Formula, Symmetry, experiment, Method, Atomic volume [Å3/atom]
AgPb2Zn2GaW2O12, I41/acd, -, r2SCAN+U, 13.1
cubic boron nitride, -, volume 5.91 Å³/atom (diffraction), r2SCAN+rVV10, 5.9